How well do first-principles methods describe C5H3ClCuNS (P21/c)?

Volume
- experiment: 12.50 Å³/atom (293 K, diffraction)
- calculated, r2SCAN+rVV10: 11.79 Å³/atom